Calculated properties

HSE06@PBE gives a sheet of LiOH in P4/nmm (3 layers) a theoretical smallest direct gap of 5.524 eV.
r²SCAN+D3(BJ) predicts that CsPbBrCl₂ in P4/mmm, tetragonal has an average volume per atom of 38 Å3/atom.
Measurements on SnSe (orthorhombic (GeS-type, Pnma)) find an ionisation energy of 4.92 eV ((100) face, XPS secondary cut-off). DFT-PBEsol gives a (001) slab of rock salt tin selenide (thickness t = 12.1 Å) an E_vac − E_VBM of 4.2 eV.
DFT-PBE gives a neutral W-on-Te antisite in WTeO6 in R-3 (under +1% of biaxial strain in the (0001) plane (on the ordered crystal's own axes), 32-atom cell, from the pure elements) an E_f of -5.4 eV.